Computed values

Calculations on cubic perovskite potassium trifluorochromate(II) with SevenNet-0 (machine-learned potential) yield a volume of 15 Å3/atom. Experimentally, KCrF3 (I4/mcm) has a volume of 14.69 Å³/atom (diffraction). Calculations on Sr2RuNbO6 in I4/m (+2.25% biaxial strain in the (001) plane) with DFT (PBE) yield a volume of 13 Å3/atom.